Crystal  Symmetry  Case  Theory  Remark  Result  measured
monoclinic RbBiGeS4  P21/c, No. 14  lattice parameters and atomic positions from r2SCAN+rVV10  DD-r²SCANH with spin-orbit coupling  -  calculated lowest direct bandgap 2.76 eV  -
greenockite (CdS)  -  -  BLYP  of the electrons alone, at long wavelengths  refractive index (RI) 2.52; double refraction 0.0152  refractive index 2.506 (greenockite, at 589 nm, anisotropic crystal), size of the birefringence 0.03 (single crystal)
α-La2S3  -  -  r2SCAN  -  longitudinal velocity of sound 4.94 km/s; transverse speed of sound 2.65 km/s; T_Debye 300 K  Debye temperature 317 K (α)
buetschliite (K2Ca(CO3)2)  -  -  r2SCAN  -  a-axis lattice constant 5.380 angstrom; lattice parameter c 17.982 angstrom  a = 5.38, c = 18.12 Å (bütschliite)
alunite (KAl3(SO4)2(OH)6)  -  -  optB86b-vdW  -  calculated lowest direct bandgap 6.17 eV  -
LiZnPO4  Cc  -  HSE06  of the electrons alone, at long wavelengths  refractive index (RI) 1.57; double refraction 0.00904  -
BaNd2ZnO5  I4/mcm  on the r2SCAN+rVV10 structure  r2SCAN  of the electrons alone, at long wavelengths  refractive index (RI) 2.11; double refraction 0.0220  -
brannerite-type MgV2O6  -  -  PBE+D3  -  enthalpy of formation -2.44 eV per atom  formation enthalpy -2202 kJ/mol (298 K)
zircon-type BiVO4  -  -  PBEsol  -  a-axis lattice constant 7.303 angstrom; lattice parameter c 6.405 angstrom  a = 7.307, c = 6.466 Å
lakargiite (CaZrO3)  -  -  r²SCAN+rVV10  -  a-axis lattice constant 5.758 angstrom; b-axis length 7.990 angstrom; lattice parameter c 5.563 angstrom  a = 4.02 Å (perovskite, on the paper's own axes)
orthorhombic FeSe2  -  -  r2SCAN  -  aggregate Young's modulus 241 GPa; Poisson's ratio (polycrystalline average) 0.179; elastic stiffness constant C12 42.0 GPa; elastic stiffness constant C13 81.2 GPa; elastic stiffness constant C33 245 GPa; elastic stiffness constant C44 79.1 GPa  -
NbBr5  P-1  -  HSEsol  -  a-axis lattice constant 6.686 angstrom; b-axis length 7.240 angstrom; lattice parameter c 9.731 angstrom; interaxial angle alpha 109.16 degrees; lattice parameter β 90.89 degrees; lattice angle γ 116.09 degrees  -
L21 Co2TiSn  -  -  BLYP  -  a-axis lattice constant 6.177 angstrom  a = 6.07 Å (L2_1 full Heusler)
cubic YbAs  Fm-3m, No. 225  -  B3LYP  -  enthalpy of formation -0.95 eV per atom  formation enthalpy -61.8 kcal/mol (NaCl structure)
C15 ZrV2  -  -  B3LYP  -  V/N 18.0 Å3/atom  volume 17.23 Å³/atom (diffraction)
hexagonal EuIn2As2  P63/mmc, No. 194  -  RPBE  -  spin magnetic moment of Eu 6.83 μB  -